Simulation summary

When MgHg₄STe₄ in Imm2 (under uniaxial strain of -2% in the [001] direction) is calculated with PBEsol, the V/N is 31.8 Å3/atom.

When CaPt₂SiGe in I4mm is calculated with HISS, the V/N is 17.9 Å3/atom.

When MgZr₂N in C2/m is calculated with PBEsol, the V/N is 17.6 Å3/atom.

When barium aluminum niobate in Fm3̄m is calculated with LDA (VWN), the computed VBM–CBM gap is 3.02 eV.

When potassium fluoroselenite in P2₁/m (+1.6% [100] uniaxial strain, lateral dimensions fixed) is calculated with r2SCAN, the energy relative to the unstrained structure is 0.694 meV atom⁻¹ and the uniaxial stress (tension positive) is 0.737 GPa.

When Pt₂AlGe in Pmc2₁ is calculated with PET-OMAD-S (machine-learned potential), the Debye characteristic temperature from elastic data is 276.0 K.

We ran PBEsol on HfRhNiZn in I4̄m2 and found that its elastic modulus C13 is 167.2 GPa, its elastic modulus C33 is 242.6 GPa, its elastic modulus C44 is 90.79 GPa, its free-carrier plasma energy averaged over all directions is 4.809 eV, its unscreened plasma energy in the basal plane is 2.859 eV and its c-axis Drude plasma frequency is 7.283 eV.

We ran HISS on Zr₂Ti₂GeSi in P4mm and found that its computed VBM–CBM gap is 0.00 eV.

When Tl₂TeCl₂Br₄ in I4/m is calculated with vdW-DF-C09, the computed VBM–CBM gap is 1.79 eV.

When CaAg₂Sn in Fm3̄m is calculated with PET-MAD-S 1.6 (machine-learned potential), the lowest optical phonon frequency at Γ (imaginary shown as negative) is 78.91 cm-1.

When Na₂AgAuF₈ in Fmmm is calculated with HSE03, the computed VBM–CBM gap is 2.70 eV.

When BaAu₂In₂ in I4/mmm is calculated with PET-OMAD-S (machine-learned potential), the bulk elastic modulus is 60 GPa.

We ran r2SCAN on VNi₂Al in Fm3̄m and found that its electronic DOS in a window of about ±0.2 eV centered on the Fermi energy is 0.830 states/eV per atom, its mean magnitude of the group velocity on the Fermi surface is 2.567 10⁵ m/s, its free-carrier plasma energy averaged over all directions is 3.546 eV and its (ρλ)_avg over directions is 11.24 10⁻¹⁶ Ω m².

We ran r2SCAN on CuZnScSe₃ in Cm and found that its heat of formation is -1.02 eV per atom.

We ran PBEsol on YLuBiO₂ in I4mm and found that its lowest optical phonon frequency at Γ (imaginary shown as negative) is 55.82 cm-1.

When orthorhombic LaGaO3 in Pnma (+3.6% shear strain between [100] and [010]) is calculated with DD-PBE0, the computed VBM–CBM gap is 5.81 eV. Experiment gives unstrained LaGaO3 (Pnma) a band gap of 4.4 eV.